Computed values

Bi2Mo3O12 (P21/c) / r2SCAN+rVV10 / atomic volume: 13.8 Å3/atom; vs lab value: volume 13.99 Å³/atom (diffraction)
MgSe2 (R-3m, rhombohedral) / r2SCAN+rVV10 / computed smallest direct band-gap energy Eg,dir: 0.36 eV
MgCo (Fd-3m, cubic) / r2SCAN / atomic volume: 15.2 Å3/atom; vs lab value: volume 15.57 Å³/atom (diffraction)
La7Mo7O30 (R-3, rhombohedral) / r2SCAN+U (remark: the magnetic order is undecided) / net magnetization: 0.07 μB/atom
V3O4 (I41/amd) / HSE06 / average altermagnetic spin splitting (HSE06): 0.082 eV
Cu2Zr2O5 (P-1) / r2SCAN / atomic volume: 13.6 Å3/atom
CaLaCuMnO6 (Pc) / r2SCAN+rVV10 / maximum atomic magnetic moment μ_max: 2.43 Bohr magnetons / net magnetization: 0.00 T / lowest energy among non-FM spin configurations, referenced to FM: -26 meV per magnetic atom
V4Pd5Cu (P4/m, tetragonal) / r2SCAN / heat of formation: -0.21 eV per atom
TiNb3C4 (Cmmm, orthorhombic) / r2SCAN / density: 7.08 g/cm³ / energy above the convex hull of competing phases: 1 meV/atom / cohesive energy (E_coh): 7.55 eV per atom / density of states at the Fermi energy: 0.36 per eV per atom
Ga2ZrO5 (Cmcm, orthorhombic) / r2SCAN / atomic volume: 12.1 Å3/atom
Zn3Bi (P3, trigonal) / r2SCAN+rVV10 / density: 7.93 g/cm³ / energy above the convex hull of competing phases: 78 meV/atom / cohesive energy (E_coh): 1.82 eV per atom / density of states at the Fermi energy: 0.26 per eV per atom
Pt9Si (P4/nmm, tetragonal) / r2SCAN / heat of formation: -0.21 eV per atom
Sr2RhF7 (P2_1/c, monoclinic) / the learned potential PET-MAD, at its own relaxed structure and not DFT's / equilibrium volume predicted by a machine-learned interatomic potential: 13.88 Å3/atom / MLIP formation energy (MLIP-relaxed structures): -3.303 eV per atom / ΔE_MLIP vs. competing phases (all phases MLIP-relaxed): -7 meV/atom
DyMn3Si (P4/nmm, tetragonal) / r2SCAN / heat of formation: -0.36 eV per atom
C21N (P-1) / r2SCAN+rVV10 / heat of formation: 0.04 eV per atom
Ca9SiSb2N2 (P-3m1, trigonal), wavelength: 589 / HSE06 / real part of the complex refractive index at 589 nm from HSE06 bands: 3.39 / birefringence at 589 nm from the HSE06 band structure: 0.120